First-principles data

Calculations on ordered InAs0.5Sb0.5 (space group P-4m2) (-1.5% biaxial strain in the (100) plane) with LDA yield a volume per atom of 30.1 Å3/atom.
With HSE06, we obtain for a sheet of Bi2Se3 an E_vac − E_CBM of 4.88 eV.
With rev-vdW-DF2, we obtain for FeNbSe4 (space group P-6m2) (+0.75% uniaxial strain along [11-20]) a density of states N(E) averaged over approximately E_F ± 0.2 eV of 0.729 states/eV per atom, a spin polarisation in the vicinity of the Fermi level of -15.85 %, a highest spin magnetic moment among all atomic sites of 1.585 μB, a strain energy per atom of 0.383 meV per atom and a uniaxial stress (tension positive) of 0.860 GPa.
Calculations on beta-magnesium pyrophosphate (+1.6% biaxial strain in the (001) plane, other dimensions held) with PBEsol yield an avg. NN distance r_NN of 1.638 Å, a distance from phosphorus to the closest atom in its first coordination shell of 1.535 Å and a maximum first-shell P–neighbour separation r_max of 1.587 Å.
With r2SCAN, we obtain for HfN4Nb2V (space group Pmm2) a heat of formation of -1.42 eV/atom.
Calculations on rutile VO2 (space group P42/mnm) (spins alternating (101) planes) with PBEsol yield a volume per atom of 9.6 Å3/atom. As measured, VO2 (P42/mnm) has a volume of 9.77 Å³/atom (diffraction).
With PET-OMat-S (machine-learned potential), we obtain for ordered InAs0.625Sb0.375 (space group Pmm2) (Pmm2 order with 54% unlike pairs) a minimum optical phonon frequency ω_min at the Γ point (imaginary modes negative) of 31.76 cm⁻¹.
With PBE, we obtain for InVO4 (indium vanadate) (space group I-4m2) a D_calc of 4.851 g/cm³, an avg. NN distance r_NN of 1.924 Å, an a of 3.701 Å, a c lattice constant of 11.48 Å and a ⟨d_NN⟩ (In site, 4-fold coordination) of 2.071 Å. As measured, InVO4 (phase not stated) has a density of 4.61 g/cm³ (crystalline phase).
With PET-OMat-S (machine-learned potential), we obtain for hexagonal close-packed osmium (+1.5% biaxial strain in the (0001) plane) a volume per atom of 14.7 Å3/atom. In the lab, unstrained Os (P63/mmc) shows a volume of 13.98 Å³/atom (diffraction).
Calculations on MoN (space group P-62m) (on the lattice of TaN) with PBE yield an avg. NN distance r_NN of 2.062 Å and an average Mo-site bond length (first coordination sphere) of 2.151 Å.
Calculations on MoN2Ti (space group P-6m2) with r2SCAN yield a volume per atom of 9.8 Å3/atom.
With r2SCAN, we obtain for Sb4GaAlAs6 (space group P3m1) (remark: doubtful: it relaxed to a cell whose proportions differ from the given one's by over 8%) a volume per atom of 32.4 Å3/atom.
Calculations on Mg5O6Zn (space group C2/m) (+2% biaxial strain in the (001) plane) with AM05 yield an electron band mass of 0.30 m_e.
With PBEsol, we obtain for 3C-SiC (space group F-43m) an electron band mass of 0.29 m_e. Experimentally, SiC (F-43m) has an electron mass of 0.31 m_e (zincblende).
Calculations on rock-salt AgCl (space group Fm-3m) (-1.5% uniaxial strain along [001]) with r2SCAN yield a D_calc of 5.602 g/cm³, an avg. NN distance r_NN of 2.731 Å, a distance from chlorine to the closest atom in its first coordination shell of 2.731 Å, a maximum first-shell Cl–neighbour separation r_max of 2.789 Å and a mean transverse strain ε_trans of 0.588 %. As measured, unstrained AgCl (Fm-3m) has a density of 5.569 g/cm³ (295 K).
With vdW-DF2, we obtain for InSb (indium antimonide) a compression modulus of 26 GPa. Experimentally, InSb (F-43m) has a bulk modulus of 46.7 GPa (298 K, from single-crystal elastic constants).
Calculations on BaSrTi2O6 (BST50) (space group P4/mmm) with r2SCAN yield a volume per atom of 12.4 Å3/atom.
Calculations on BaSc2ZrO6 (space group P4/mmm) (on the lattice of BaAl2ZrO6) with PBEsol (remark: doubtful) yield a hole effective mass (harmonic mean over directions) of 0.884 m_e.
Calculations on FeSi-type OsSi (space group P213) with PBE0@PBE yield a calculated lowest direct bandgap of 1.742 eV. Experimentally, it has a band gap of 0.34 eV (cubic FeSi type, 300 K).
Calculations on Sn2V (space group P6_422) (+3.6% uniaxial strain along [0001]) with PBEsol yield a net magnetic moment μ of 0.24 μ_B/atom.
Calculations on CoNiIn (space group P3m1) (+1% biaxial strain in the (0001) plane) with LAK yield a density of states N(E) averaged over approximately E_F ± 0.2 eV of 0.502 states/eV per atom, a spin polarisation in the vicinity of the Fermi level of -36.36 % and a highest spin magnetic moment among all atomic sites of 1.634 μB.
Calculations on BiSb (bismuth antimonide) (space group Fm-3m) with MS2 yield a volume per atom of 30.9 Å3/atom.
Calculations on Pt4S3Se3Te2 (space group Pm) (+4.5% uniaxial strain along [100]) with PBE+D3(BJ) yield a calculated bandgap energy of 0.00 eV.
With r2SCAN, we obtain for cubic calcium titanate (space group Pm-3m) (started as Cmmm) a D_calc of 3.930 g/cm³, an avg. NN distance r_NN of 2.089 Å, an a of 3.858 Å and a minimum distance from Ti to any other atom of 1.929 Å. In experiments on it, a = 3.81 Å (perovskite (E2_1), indexed as cubic perovskite type). In experiments on CaTiO3 (Pnma), the density is 4.1 g/cm³ (293 K).